First-principles data

With MACE-MPA-0 (machine-learned potential), we obtain for Ge5 S1 Se2 Te2 in Cm a Hill shear modulus of 11.62 GPa, an aggregate Young's modulus Y (VRH) of 30.79 GPa, a polycrystalline Poisson's ratio ν (Hill average) of 0.325, a longitudinal wave speed c_L in a polycrystal of 2.906 km s⁻¹, a transverse elastic wave velocity in the polycrystal of 1.479 km s⁻¹ and a θ_D from the mean sound velocity of 168.2 K.
Calculations on ordered Cd₀.₈Zn₀.₂Te in R3m with bond-order (force field) yield a Hill shear modulus of 17.13 GPa, an aggregate Young's modulus Y (VRH) of 44.98 GPa, an elastic stiffness constant C11 of 64.55 GPa, an elastic stiffness constant C12 of 29.49 GPa, an elastic stiffness constant C13 of 25.64 GPa and an elastic stiffness constant C33 of 69.61 GPa.
Calculations on ordered Hf₀.₅Zr₂.₅N₄ in R3̄m with PET-OMat-S (machine-learned potential) yield a Hill shear modulus of 76.80 GPa, an aggregate Young's modulus Y (VRH) of 203.8 GPa, an ω_max(Γ) of the simulation cell of 763.2 cm-1, an excess enthalpy over a mechanical mixture of Fd3̄m Hf₃N₄ and Fd3̄m Zr₃N₄ of -2.928 meV atom⁻¹, a polycrystalline Poisson's ratio ν (Hill average) of 0.327 and a longitudinal wave speed c_L in a polycrystal of 6.778 km s⁻¹.
Calculations on Y2TiNiO6 in P21/c with SevenNet-0 (machine-learned potential) yield a Hill shear modulus of 67.54 GPa, an aggregate Young's modulus Y (VRH) of 176.7 GPa, an ω_max(Γ) of the simulation cell of 639.2 cm-1, an excess enthalpy over a mechanical mixture of Pnma YTiO₃ and Pnma YNiO₃ of -263.6 meV atom⁻¹, a polycrystalline Poisson's ratio ν (Hill average) of 0.308 and a longitudinal wave speed c_L in a polycrystal of 6.652 km s⁻¹.
With PET-MAD-S 1.6 (machine-learned potential), we obtain for C5 Mo1 Nb1 Si3 in Cm a Hill shear modulus of 81.58 GPa, an aggregate Young's modulus Y (VRH) of 214.3 GPa, an ω_max(Γ) of the simulation cell of 778.5 cm-1, an excess enthalpy over a mechanical mixture of Imm2 Nb₂Si₃C₅ and Imm2 Mo₂Si₃C₅ of 5.434 meV atom⁻¹, a polycrystalline Poisson's ratio ν (Hill average) of 0.313 and a longitudinal wave speed c_L in a polycrystal of 7.935 km s⁻¹.
With PET-OMat-S (machine-learned potential), we obtain for Cu3 Ir3 Ni2 Pt1 in P31m a Hill shear modulus of 94.37 GPa, an aggregate Young's modulus Y (VRH) of 247.2 GPa, an ω_max(Γ) of the simulation cell of 236.7 cm-1, an excess enthalpy over a mechanical mixture of P3m1 IrNiCu and P3m1 IrPtCu of -18.05 meV atom⁻¹, a polycrystalline Poisson's ratio ν (Hill average) of 0.310 and a longitudinal wave speed c_L in a polycrystal of 4.759 km s⁻¹.
Calculations on Ni3 Pd1 in P2₁/m with SevenNet-l3i5 (machine-learned potential) yield a Hill shear modulus of 61.87 GPa and an aggregate Young's modulus Y (VRH) of 166.8 GPa.
Calculations on C5 Ge2 Pb1 Si2 in R3m with PET-OMat-S (machine-learned potential) yield a Hill shear modulus of 133.2 GPa, an aggregate Young's modulus Y (VRH) of 309.3 GPa, an elastic stiffness constant C11 of 339.9 GPa, an elastic stiffness constant C12 of 67.97 GPa, an elastic stiffness constant C13 of 35.54 GPa and an elastic stiffness constant C33 of 412.2 GPa.
With PBE, we obtain for Cd1 Cl2 Cs2 F2 in I4/mmm a Hill shear modulus of 7.69 GPa, an aggregate Young's modulus Y (VRH) of 20.51 GPa, an elastic stiffness constant C11 of 32.63 GPa, an elastic stiffness constant C12 of 5.64 GPa, an elastic stiffness constant C13 of 16.64 GPa and an elastic stiffness constant C33 of 55.10 GPa.
With SevenNet-0 (machine-learned potential), we obtain for ScInSi2O7 in C2 a Hill shear modulus of 60.95 GPa, an aggregate Young's modulus Y (VRH) of 161.1 GPa, an ω_max(Γ) of the simulation cell of 1106 cm-1 and an excess enthalpy over a mechanical mixture of C2/m In₂Si₂O₇ and C2/m Sc₂Si₂O₇ of 2.853 meV atom⁻¹.
Calculations on As2 Bi1 In6 P2 Sb1 in C2 with SevenNet-0 (machine-learned potential) yield a Hill shear modulus of 13.39 GPa, an aggregate Young's modulus Y (VRH) of 36.23 GPa, an ω_max(Γ) of the simulation cell of 273.7 cm-1 and an excess enthalpy over a mechanical mixture of Imm2 In₃PAsSb and Imm2 In₃PAsBi of 2.189 meV atom⁻¹.
Calculations on TaNbC in P3m1 with SevenNet-l3i5 (machine-learned potential) yield a Hill shear modulus of 86.64 GPa, an aggregate Young's modulus Y (VRH) of 229.8 GPa, an elastic stiffness constant C11 of 336.4 GPa, an elastic stiffness constant C12 of 129.2 GPa, an elastic stiffness constant C13 of 163.5 GPa and an elastic stiffness constant C33 of 417.0 GPa.
With PBE, we obtain for Cd1 Hg3 Se2 Te2 in Cmm2 a Hill shear modulus of 12.95 GPa, an aggregate Young's modulus Y (VRH) of 34.88 GPa, a polycrystalline Poisson's ratio ν (Hill average) of 0.347, a longitudinal wave speed c_L in a polycrystal of 2.815 km s⁻¹, a transverse elastic wave velocity in the polycrystal of 1.363 km s⁻¹ and a θ_D from the mean sound velocity of 141.4 K.
With PBE+D3(BJ), we obtain for ScSbSe2Te in R3m a Hill shear modulus of 26.30 GPa, an aggregate Young's modulus Y (VRH) of 64.86 GPa, an elastic stiffness constant C11 of 85.65 GPa, an elastic stiffness constant C12 of 24.08 GPa and an elastic stiffness constant C13 of 22.50 GPa.
With SevenNet-l3i5 (machine-learned potential), we obtain for Ga1 In1 P1 Sb1 in R3m a Hill shear modulus of 24.92 GPa, an aggregate Young's modulus Y (VRH) of 62.95 GPa, an elastic stiffness constant C11 of 77.77 GPa, an elastic stiffness constant C12 of 25.84 GPa, an elastic stiffness constant C13 of 24.69 GPa and an elastic stiffness constant C33 of 93.04 GPa.
Calculations on C1 Ca6 O2 Si1 in Fm3̄m with PBE yield a Hill shear modulus of 50.77 GPa, an aggregate Young's modulus Y (VRH) of 119.7 GPa, an ω_max(Γ) of the simulation cell of 410.0 cm-1, a polycrystalline Poisson's ratio ν (Hill average) of 0.179, a longitudinal wave speed c_L in a polycrystal of 7.042 km s⁻¹ and a transverse elastic wave velocity in the polycrystal of 4.405 km s⁻¹.
Calculations on HfSnGe2O8 in P2/m with MACE-MPA-0 (machine-learned potential) yield a Hill shear modulus of 104.0 GPa, an aggregate Young's modulus Y (VRH) of 264.6 GPa, an ω_max(Γ) of the simulation cell of 749.4 cm-1 and an excess enthalpy over a mechanical mixture of P2/m HfSn₃O₈ and P2/m HfGe₃O₈ of 24.49 meV atom⁻¹.
Calculations on Al2 F10 Fe1 Mn1 in C2/m with SevenNet-l3i5 (machine-learned potential) yield a Hill shear modulus of 41.04 GPa, an aggregate Young's modulus Y (VRH) of 107.3 GPa and an ω_max(Γ) of the simulation cell of 650.8 cm-1.
With SevenNet-0 (machine-learned potential), we obtain for InGa3Al2As4N2 in Cm a Hill shear modulus of 22.60 GPa, an aggregate Young's modulus Y (VRH) of 60.11 GPa, an ω_max(Γ) of the simulation cell of 584.9 cm-1 and an excess enthalpy over a mechanical mixture of Cm InGa₃Al₂N₆ and Cm InGa₃Al₂As₆ of 233.1 meV atom⁻¹.
Calculations on Cd2 Ge1 O12 Sn3 Zn2 in R3 with MACE-MPA-0 (machine-learned potential) yield a Hill shear modulus of 24.48 GPa, an aggregate Young's modulus Y (VRH) of 68.55 GPa, an elastic stiffness constant C11 of 238.4 GPa, an elastic stiffness constant C12 of 117.5 GPa, an elastic stiffness constant C13 of 56.57 GPa and an elastic stiffness constant C33 of 147.0 GPa.
With PBE+D3(BJ), we obtain for W4Se5Te3 in P3m1 a Hill shear modulus of 44.45 GPa, an aggregate Young's modulus Y (VRH) of 105.2 GPa, an elastic stiffness constant C11 of 179.3 GPa and an elastic stiffness constant C12 of 30.90 GPa.
With PET-OMat-S (machine-learned potential), we obtain for Ag3Cr3Se2STe3 in Cm a Hill shear modulus of 20.82 GPa, an aggregate Young's modulus Y (VRH) of 55.41 GPa, an ω_max(Γ) of the simulation cell of 254.2 cm-1 and an excess enthalpy over a mechanical mixture of R3m AgCrSeTe and R3m AgCrSTe of -2.192 meV atom⁻¹.
With PBEsol, we obtain for Mg2Zn3CdO6 in Cm a Hill shear modulus of 36.07 GPa, an aggregate Young's modulus Y (VRH) of 98.83 GPa, an ω_max(Γ) of the simulation cell of 579.1 cm-1, an excess enthalpy over a mechanical mixture of P3m1 MgZn₂O₃ and P3m1 MgCd₂O₃ of 11.54 meV atom⁻¹, a polycrystalline Poisson's ratio ν (Hill average) of 0.370 and a longitudinal wave speed c_L in a polycrystal of 5.895 km s⁻¹.
With MACE-MPA-0 (machine-learned potential), we obtain for Sn in I4/mmm a Hill shear modulus of 12.23 GPa, an aggregate Young's modulus Y (VRH) of 32.75 GPa, an elastic stiffness constant C11 of 40.96 GPa, an elastic stiffness constant C12 of 28.13 GPa, an elastic stiffness constant C13 of 28.67 GPa and an elastic stiffness constant C33 of 56.60 GPa. As measured, Sn (I41/amd) has a Young's modulus of 55 GPa (polycrystal, rolled). As measured, Sn (tetragonal, I41/amd) has a shear modulus of 18.4 GPa.
With PBE, we obtain for BaSrCa4F12 in C2/m a Hill shear modulus of 30.02 GPa, an aggregate Young's modulus Y (VRH) of 78.73 GPa, an ω_max(Γ) of the simulation cell of 348.0 cm-1 and an excess enthalpy over a mechanical mixture of Immm BaCa₂F₆ and Immm SrCa₂F₆ of 1.973 meV atom⁻¹.
With PET-OMat-S (machine-learned potential), we obtain for Au4 Pd1 in C2/m a Hill shear modulus of 20.46 GPa and an aggregate Young's modulus Y (VRH) of 58.57 GPa.
With PET-OMat-S (machine-learned potential), we obtain for ordered Mg₀.₅Hg₀.₅S in R3m a Hill shear modulus of 17.51 GPa, an aggregate Young's modulus Y (VRH) of 47.23 GPa, an elastic stiffness constant C11 of 81.83 GPa, an elastic stiffness constant C12 of 40.96 GPa, an elastic stiffness constant C13 of 34.22 GPa and an elastic stiffness constant C33 of 84.55 GPa.
Calculations on Br3 Cs1 Hf1 in P6₃/mmc with PET-OMat-S (machine-learned potential) yield a Hill shear modulus of 8.82 GPa, an aggregate Young's modulus Y (VRH) of 22.12 GPa, an elastic stiffness constant C11 of 19.24 GPa, an elastic stiffness constant C12 of 7.67 GPa, an elastic stiffness constant C13 of 8.17 GPa and an elastic stiffness constant C33 of 66.52 GPa.
With MACE-MPA-0+D3(BJ) (machine-learned potential), we obtain for ordered WSe₁.₅Te₀.₅ in C2/m a Hill shear modulus of 33.15 GPa, an aggregate Young's modulus Y (VRH) of 84.72 GPa and a polycrystalline Poisson's ratio ν (Hill average) of 0.278.
With PBE, we obtain for rock-salt SnTe in Fm3̄m a Hill shear modulus of 30.30 GPa, an aggregate Young's modulus Y (VRH) of 72.98 GPa, an elastic stiffness constant C11 of 118.4 GPa, an elastic stiffness constant C12 of 2.42 GPa and an elastic stiffness constant C44 of 19.01 GPa. Experimentally, it has a shear modulus of 20.8 GPa (isotropic average of measured elastic constants), a Young's modulus of 51.2 GPa (ultrasonic pulse echo), a C11 of 112.5 GPa (298 K), a C12 of 7.5 GPa (298 K) and a C44 of 9.7 GPa (single crystal).
With PET-OMAD-S (machine-learned potential), we obtain for As3 Ga4 In2 P2 Sb1 in P1 a Hill shear modulus of 31.73 GPa, an aggregate Young's modulus Y (VRH) of 81.06 GPa, an ω_max(Γ) of the simulation cell of 353.2 cm-1, an excess enthalpy over a mechanical mixture of Imm2 InGa₂PAs₂ and Imm2 InGa₂PSb₂ of 7.095 meV atom⁻¹, a polycrystalline Poisson's ratio ν (Hill average) of 0.277 and a Vickers hardness predicted by an empirical model of 4.792 GPa.
Calculations on K2 S2 Se1 in Cmc2₁ with PET-MAD-S 1.6 (machine-learned potential) yield a Hill shear modulus of 11.73 GPa, an aggregate Young's modulus Y (VRH) of 29.22 GPa, an ω_max(Γ) of the simulation cell of 371.6 cm-1, an excess enthalpy over a mechanical mixture of Cmc21 K₂S₃ and Cmc21 K₂Se₃ of -0.356 meV atom⁻¹, a polycrystalline Poisson's ratio ν (Hill average) of 0.246 and a longitudinal wave speed c_L in a polycrystal of 3.648 km s⁻¹.